Relaxed structures from a DFT study of Ir on Ge's site in GeSe2 (I-42d)

They can include metastable forms and reference structures, such as a clean host or a free molecule. Learned potentials proposed many of the starting structures, and made any amorphous part.

A periodic cell (Ge15IrSe32, net moment 3 μB), relaxed in DD-RSH-CAM:
48
Lattice="-11.5864 0 0 0 -11.5864 0 -5.7932 -5.7932 9.6418" pbc="T T T"
Ge -5.79 -5.804 0.011
Ir -11.575 -0.013 0.003
Ge -5.784 -11.592 0.054
Se -10.138 -10.036 1.035
Se -1.443 -1.552 1.045
Se -7.195 -7.267 1.217
Se -1.421 -7.228 1.185
Se -10.163 -4.375 1.185
Se -4.382 -4.353 1.222
Se -4.358 -10.174 1.282
Se -7.21 -1.441 1.266
Ge -11.54 -8.656 2.358
Ge -11.637 -2.954 2.357
Ge -5.793 -2.912 2.448
Ge -5.772 -8.687 2.452
Se -10.18 -13.095 3.546
Se -4.309 -13.107 3.65
Se -12.969 -10.104 3.573
Se -4.303 -7.268 3.63
Se -10.141 -7.238 3.632
Se -13.028 -4.373 3.641
Se -7.245 -4.329 3.646
Se -7.231 -10.077 3.68
Ge -14.415 -8.697 4.803
Ge -8.741 -2.905 4.8
Ge -8.691 -8.641 4.855
Ge -14.474 -2.964 4.859
Se -13.048 -13.075 6.036
Se -7.311 -13.06 6.012
Se -10.113 -10.126 6.023
Se -4.265 -10.14 5.999
Se -13.003 -7.255 6.025
Se -10.145 -4.352 6.02
Se -7.294 -7.196 6.098
Se -4.282 -4.415 6.1
Ge -14.464 -11.608 7.22
Ge -8.697 -11.579 7.223
Ge -14.414 -5.85 7.304
Ge -8.729 -5.744 7.304
Se -15.944 -13.023 8.393
Se -13.038 -10.185 8.45
Se -7.213 -10.161 8.39
Se -12.993 -15.957 8.471
Se -10.117 -13.004 8.454
Se -10.144 -7.22 8.479
Se -7.328 -15.935 8.616
Se -15.799 -7.243 8.626
Ge -5.79 -11.595 9.606

A periodic cell (Ge15IrSe32, net moment 1 μB), relaxed in DD-RSH-CAM:
48
Lattice="-11.5864 0 0 0 -11.5864 0 -5.7932 -5.7932 9.6418" pbc="T T T"
Ge -5.789 -5.804 0.011
Ge -5.783 -11.593 0.056
Se -10.227 -10.19 1.101
Se -1.352 -1.411 1.103
Se -7.198 -7.264 1.217
Se -1.417 -7.249 1.193
Se -10.163 -4.358 1.196
Se -4.377 -4.352 1.22
Se -4.364 -10.169 1.287
Se -7.205 -1.446 1.269
Ge -11.574 -8.706 2.383
Ge -11.592 -2.894 2.379
Ge -5.78 -8.688 2.456
Ge -5.788 -2.914 2.452
Se -10.124 -13.065 3.575
Se -13.014 -10.127 3.598
Se -10.118 -7.275 3.578
Se -4.322 -7.264 3.642
Se -13.036 -4.329 3.586
Se -4.319 -13.095 3.652
Se -7.233 -10.093 3.675
Se -7.229 -4.337 3.656
Ge -14.438 -8.694 4.817
Ge -8.716 -2.909 4.814
Ge -8.688 -8.656 4.851
Ge -14.474 -2.948 4.853
Se -13.05 -13.077 6.046
Se -7.294 -13.065 6.039
Se -10.11 -10.125 6.033
Se -4.279 -10.138 6.021
Se -12.994 -7.258 6
Se -10.167 -4.351 5.987
Se -7.303 -7.186 6.085
Se -4.271 -4.418 6.091
Ge -14.469 -11.608 7.23
Ge -8.693 -11.583 7.231
Ge -14.403 -5.864 7.285
Ge -8.752 -5.729 7.274
Se -15.936 -13.021 8.421
Se -13.032 -10.185 8.444
Se -7.225 -10.166 8.419
Se -12.994 -15.969 8.466
Se -10.123 -13.007 8.45
Se -10.139 -7.211 8.477
Se -7.4 -15.887 8.6
Se -15.735 -7.287 8.621
Ir -5.789 -5.8 9.462
Ge -5.79 -11.594 9.626

A periodic cell (Ge15IrSe32, charge -1), relaxed in r2SCAN+rVV10:
48
Lattice="-11.5864 0 0 0 -11.5864 0 -5.7932 -5.7932 9.6418" pbc="T T T"
Ge -5.776 -11.58 0.046
Ge -5.791 -5.792 0.058
Se -10.273 -10.241 0.978
Se -1.323 -1.327 0.976
Se -1.462 -7.218 1.2
Se -10.165 -4.369 1.203
Se -4.352 -10.14 1.283
Se -7.232 -7.256 1.251
Se -4.348 -4.351 1.268
Se -7.199 -1.453 1.268
Ge -11.582 -8.76 2.284
Ge -11.623 -2.819 2.289
Ge -5.819 -8.72 2.481
Ge -5.759 -2.877 2.492
Se -10.112 -13.007 3.493
Se -13.05 -10.162 3.528
Se -10.139 -7.318 3.535
Se -13.046 -4.275 3.556
Se -4.316 -13.035 3.714
Se -7.279 -10.14 3.706
Se -4.357 -7.278 3.665
Se -7.225 -4.321 3.669
Ge -14.41 -8.7 4.799
Ge -8.766 -2.883 4.783
Ge -14.456 -14.505 4.89
Ge -8.723 -8.665 4.866
Se -12.922 -7.234 5.896
Se -10.258 -4.355 5.876
Se -7.32 -13.058 6.042
Se -4.269 -10.116 6.049
Se -13.003 -13.052 6.091
Se -10.162 -10.12 6.078
Se -7.317 -7.156 6.066
Se -4.255 -4.432 6.112
Ge -8.793 -5.657 7.229
Ge -14.455 -11.588 7.266
Ge -8.72 -11.585 7.259
Ge -14.367 -5.926 7.275
Se -12.982 -15.954 8.442
Se -15.946 -13.03 8.418
Se -7.238 -10.129 8.406
Se -10.157 -7.203 8.432
Se -10.134 -13.029 8.501
Se -13.035 -10.142 8.504
Se -7.529 -15.813 8.585
Se -15.625 -7.348 8.645
Ir -5.793 -5.784 9.208
Ge -5.811 -11.586 9.62

A periodic cell (Ge15IrSe32, charge -4, atomic moments summing to 0.7 μB), relaxed in r2SCAN+rVV10 with forces of up to 0.11 eV/Å left:
48
Lattice="-11.5864 0 0 0 -11.5864 0 -5.7932 -5.7932 9.6418" pbc="T T T"
Ge -5.796 -5.781 0.062
Se -10.291 -10.297 0.834
Se -1.367 -1.309 0.943
Se -4.39 -10.054 1.195
Se -7.3 -7.21 1.235
Se -1.418 -7.236 1.174
Se -10.189 -4.4 1.171
Se -4.292 -4.37 1.242
Se -7.115 -1.466 1.246
Ge -11.518 -8.853 2.183
Ge -11.697 -2.785 2.203
Ge -5.939 -8.766 2.452
Ge -5.617 -2.809 2.501
Se -10.06 -13.03 3.357
Se -13.108 -10.162 3.419
Se -10.2 -7.446 3.535
Se -4.425 -7.298 3.579
Se -7.13 -4.279 3.629
Se -12.965 -4.157 3.601
Se -4.179 -13.012 3.681
Se -7.357 -10.143 3.684
Ge -2.84 -8.683 4.704
Ge -8.753 -2.889 4.695
Ge -8.65 -8.572 5.092
Ge -14.484 -14.57 5.157
Se -13.02 -7.098 5.745
Se -10.173 -4.493 5.708
Se -12.914 -12.801 5.926
Se -10.231 -10.274 5.934
Se -7.34 -13.095 6.018
Se -4.268 -10.07 5.998
Se -6.855 -6.892 6.74
Se -4.719 -4.658 6.887
Ge -8.785 -11.609 7.193
Ge -14.385 -11.514 7.188
Ge -8.723 -5.55 7.295
Ge -14.473 -6.05 7.36
Se -15.899 -13 8.303
Se -7.252 -10.175 8.338
Se -10.167 -7.19 8.308
Se -12.985 -16.015 8.357
Se -10.114 -13.043 8.55
Se -13.046 -10.089 8.553
Se -7.65 -15.734 8.768
Se -15.537 -7.515 8.805
Ir -5.838 -5.879 8.849
Ge -5.793 -11.61 9.573
Ge -11.538 -5.789 9.621
